DFT results

Compound; Symmetry; Theory; Formation energy [eV per atom]; experiment
CoCuAl3; P3m1; DFT-PBE; -0.40; -
magnesium silver antimonide; F-43m, #216; DFT (r2SCAN); -0.27; -
MgZnO2; R3m; DFT (LDA); -2.30; -
ScAuGe; P63mc, #186; DFT (r2SCAN); -0.80; -
TaW2MoC4; Pmm2, #25; DFT-PBE; -0.21; -
InAuPdAg; P3m1, #156; DFT-PBE; -0.12; -
MoNbSi; P3m1; DFT (r2SCAN); 0.09; -
β′-TiNi2Al; -; DFT (r2SCAN); -0.64; -
Li2CuPb; F-43m, #216; DFT-PBEsol; -0.22; -
B2 ScPt; -; DFT (r2SCAN); -1.32; formation enthalpy = -209.6 kJ/mol
W2IrPt; Pmm2, #25; DFT-PBEsol; -0.31; -
Al4PN3; R3m, #160; PET-OMat-S (machine-learned potential); -1.01; -